Compound, Space group, Case, measured, Method, Result
rhombohedral Co2Fe3Rh3, #166, -, -, r²SCAN, theoretical band gap Eg 0.00 eV
Pd2AuGaO5, C2/m, -, -, r²SCAN, V/N 11.7 A^3/atom
hexagonal CaMn3Pd2, #191, -, -, r²SCAN, ρ 6.26 g/cc; formation energy ΔEcp relative to the most competing phases 64 meV per atom; cohesive energy of the solid 3.68 eV/atom; DOS at EF 0.54 per eV per atom
orthorhombic Ta, #65, no spin, "Ta (Im-3m): density = 16.6 g/cm³ (bulk), cohesive energy = 8.02 eV per atom (sublimation energy)", r²SCAN, ρ 16.26 g/cc; cohesive energy of the solid 7.93 eV/atom; DOS at EF 0.61 per eV per atom
monoclinic FIn2Li3Se4, #8, -, -, r²SCAN, E_f -1.45 eV/atom
trigonal B3N3SSb2Te2, #150, -, -, r²SCAN+rVV10, theoretical band gap Eg 0.48 eV
CsW4O12, Im-3m, -, -, r²SCAN, E_f -2.17 eV/atom
W2Mo2CH2, Pbam, (110) surface, -, r²SCAN, surface formation energy 2.84 J m-2
trigonal Cu2NiTi3, #164, -, -, GGA-PBEsol, total magnetic moment per atom 0.00 μB/atom
monoclinic HgMnS2, #12, -, -, r²SCAN, modulus of rigidity 16 GPa; Young's modulus 42 GPa
aragonite CaCO3, Pnma, -, "density = 2.95 g/cm³ (aragonite, from specific gravity); CaCO3 (R-3c): cohesive energy = 5.9062 eV per atom (298 K, enthalpy of atomisation at 298.15 K)", r²SCAN, ρ 2.96 g/cc; formation energy ΔEcp relative to the most competing phases -223 meV per atom; cohesive energy of the solid 6.08 eV/atom
triclinic CrO6Pt2Ti, #2, -, -, r²SCAN+U, E_f -1.81 eV/atom
monoclinic Ba2Ge2Sr, #14, -, -, "PET-OMat, harmonic, on a structure that the potential relaxed and DFT didn't", "lowest Γ-point optical phonon frequency from a machine-learned potential (negative if imaginary) -12 cm^-1; ω_max(Γ) (MLIP, no LO-TO splitting) 198 cm^-1; lowest cell-doubling zone-boundary phonon frequency (MLIP, imaginary modes shown as negative) -12 cm^-1; imaginary soft-mode frequency from an ML potential (most negative value, 0 if none) -12 cm^-1; upper limit of the phonon spectrum predicted by an ML potential 198 cm^-1"
tetragonal Ag2GaIr, #139, -, -, r²SCAN, ρ 12.58 g/cc; formation energy ΔEcp relative to the most competing phases 178 meV per atom; cohesive energy of the solid 3.97 eV/atom; DOS at EF 0.31 per eV per atom
CoSi9, R-3m, -, -, r²SCAN, theoretical band gap Eg 0.00 eV
GaVO4, I-4, -, -, HSE, theoretical smallest direct gap 5.25 eV
triclinic As2Cs4MnS8, #2, -, -, HSE, theoretical band gap Eg 3.00 eV
In2MoO5, C2/c, -, -, HSE, highest magnetic moment on any atom 1.05 μ_B; magnetization 0.00 T; energy by which FM order is favored over the best competing order -13 meV per magnetic atom
orthorhombic Ba3Bi4RhSc, #38, no spin, -, r²SCAN, V/N 34.2 A^3/atom
tetragonal BiMn, #129, -, BiMn (P63/mmc): volume = 24.50 Å³/atom (diffraction), r²SCAN+rVV10, V/N 28.5 A^3/atom
Na2Li2AgCl5, Immm, (010) surface, -, r²SCAN, E_vac − E_VBM 5.84 eV
orthorhombic ordered TiGe0.5Si1.5, #20, -, -, r²SCAN, total magnetic moment per atom 0.00 μB/atom
orthorhombic Fe5Pd, #65, -, -, r²SCAN, total magnetic moment per atom 2.41 μB/atom
MgNb4FeGa18, Cmmm, "double counting: fixed, bands: r2scan, kelvin: 600", -, r²SCAN+DMFT at 600 K with a fixed double counting, magnetic-ion contribution to the states at the poorer edge of the DMFT gap (0 if there is no gap or a wide band sets it) 0.00 %